First-principles data

Q: What does LDA (VWN) give for TiNiAl2 (Fm-3m) (at 4.5 GPa) (remark: doubtful)?
A: The net spin moment is 0.00 μB/atom.

Q: What does DFT (PBEsol) give for β-V2N (P-31m)?
A: The mean density of states in a window of roughly ±0.2 eV centred on EF is 0.544 states/eV per atom.

Q: What does r2SCAN meta-GGA give for a nanosheet of LaYGeI2 (biaxial in-plane strain ε = +0.75%) (remark: doubtful)?
A: The IP is 5.07 eV.

Task: estimate the DFT (PBEsol) result for V2O2Te (I4_1md) (external pressure of 10 GPa).
Answer: lattice constant a 5.397 Å, cell length c 8.792 Å, mass density 6.782 g cm⁻³, average distance from each atom to its closest neighbor 2.018 Å, shortest center-to-vertex distance in the Te coordination polyhedron 2.605 Å and maximum first-shell bond length around tellurium 2.605 Å

Task: estimate the DFT (PBEsol) result for Ba2FeNbO6 (P4/mmm) (spins ferromagnetic).
Answer: net spin moment 0.41 μB/atom

Task: estimate the HSEsol result for BaTiO3 (I4/m).
Answer: calculated energy gap 3.90 eV
As measured, BaTiO3 (P4mm) has a band gap of 3.2 eV.

Task: estimate the DFT (PBE) result for CdIn2Se2Te2 (Aem2).
Answer: electron band mass 0.10 m_0

Q: What does r2SCAN meta-GGA give for Sc2In3AlN6 (Fmmm) (+0.75% shear strain between [010] and [001])?
A: The E(ε) − E(0) is 0.320 meV atom⁻¹ and the shear stress is 1.170 GPa.

Q: What does PET-OMat-S (machine-learned potential) give for TaWN2 (P-6)?
A: The enthalpy of formation is -0.70 eV/atom.

Task: estimate the DFT (PBE) result for Hf7V (P-6m2) (remark: doubtful).
Answer: enthalpy of formation 0.11 eV/atom

Task: estimate the DFT-LDA result for BiSbTe3 (R3m) (uniaxial strain ∥ [11-20]: -0.75%).
Answer: E(ε) − E(0) 0.300 meV atom⁻¹ and uniaxial stress σ (positive in tension) -0.415 GPa

Q: What does DFT-LDA give for PbCdTe2 (P-6m2) (at 4.5 GPa)?
A: The mean density of states in a window of roughly ±0.2 eV centred on EF is 0.451 states/eV per atom.

Task: estimate the SevenNet-0+D3(BJ) (machine-learned potential) result for Sc2Cd3SnO8 (Cm) (remark: without LO-TO splitting).
Answer: highest Γ-point phonon frequency 662 cm^-1

Q: What does DFT (PBE) give for ScGaAl2N4 (Pm)?
A: The shortest center-to-vertex distance in the Sc coordination polyhedron is 2.030 Å and the maximum first-shell bond length around scandium is 2.147 Å.

Task: estimate the HSE06@PBE result for In2GaP3 (Imm2) (-2.4% uniaxial strain along [001], other dimensions held).
Answer: calculated energy gap 1.71 eV

Task: estimate the SevenNet-0 (machine-learned potential) result for Ag2Au2OSe (Amm2).
Answer: enthalpy of formation 0.02 eV/atom

Q: What does rev-vdW-DF2 give for Ge2VSbTe5 (P3m1) (+1.6% isotropic strain within the (0001) plane)?
A: The lattice strain perpendicular to the (0001) planes is -1.422 %.

Q: What does DFT (PBE) give for inverse spinel MgGa2O4 (Imma) (remark: doubtful: it includes the strain energy of another functional's geometry)?
A: The E − E(R3m) is -3.38 meV atom⁻¹.

Task: estimate the rev-vdW-DF2 result for CrSBr (Pmmn).
Answer: enthalpy of formation -0.90 eV/atom

Task: estimate the DFT (PBEsol) result for Au3Cu5Sn8 (Pm) (uniaxial strain ∥ [001]: +3%).
Answer: mean density of states in a window of roughly ±0.4 eV centred on EF 0.333 states/eV per atom, E(ε) − E(0) 7.427 meV atom⁻¹ and uniaxial stress σ (positive in tension) 3.709 GPa

Task: estimate the DFT (PBEsol) result for TiWO5 (Pmn2_1) (-1% isotropic strain within the (010) plane).
Answer: maximum first-shell bond length around tungsten 2.133 Å and lattice strain perpendicular to the (010) planes 0.719 %

Q: What does MACE-MPA-0 (machine-learned potential) give for Ti6BSi2 (P-62m) (+1.6% (0001) biaxial strain, out-of-plane dimension fixed)?
A: The E(ε) − E(0) is 8.105 meV atom⁻¹ and the average in-plane normal stress (+ tensile, − compressive) is 5.351 GPa.

Task: estimate the DFT (PBEsol) result for Sn4ZnS5 (I4/mmm).
Answer: volume 23.0 Å3/atom

Q: What does DFT (PBEsol) give for SrLiFeO3 (P2/m)?
A: The enthalpy of formation is -1.99 eV/atom.

Task: estimate the DFT-LDA result for rocksalt ZrS (Fm-3m).
Answer: volume 16.8 Å3/atom
Experimentally, ZrS (P4/nmm) has a volume of 19.88 Å³/atom (diffraction).

Q: What does DFT (PBE) give for α-PbO2-type SnO2 (Pbcn)?
A: The mass density is 6.764 g cm⁻³, the average distance from each atom to its closest neighbor is 2.064 Å, the lattice constant a is 4.789 Å, the lattice constant b is 5.825 Å, the cell length c is 5.305 Å and the avg. NN distance at the Sn site (7 neighbors) is 2.265 Å.
In experiments on it, a = 4.714, b = 5.727, c = 5.214 Å (powder, X-ray diffraction, on the paper's own axes). In experiments on SnO2 (tetragonal, P42/mnm), the density is 6.85 g/cm³ (298 K).

Q: What does PBE+D4 give for CuZnO2 (Cm) (external pressure of 12 GPa)?
A: The mean density of states in a window of roughly ±0.2 eV centred on EF is 0.693 states/eV per atom.

Q: What does DFT (PBEsol) give for SiCO4 (P2_1)?
A: The volume is 10.7 Å3/atom.

Q: What does DFT (PBEsol) give for Ti3Ir3GeSi2 (P-6)?
A: The calculated energy gap is 0.00 eV.

Q: What does RPBE give for alpha-berlinite (AlPO4) (external pressure of 15 GPa)?
A: The hole eff. mass (directional harmonic avg.) is 3.572 m_0.

Q: What does PBEsol+D3(BJ) give for NaLiS2 (P-3m1)?
A: The volume is 17.9 Å3/atom.

Q: What does PET-OMAD-S (machine-learned potential) give for AgHg2GaS4 (Pmn2_1)?
A: The enthalpy of formation is -0.36 eV/atom.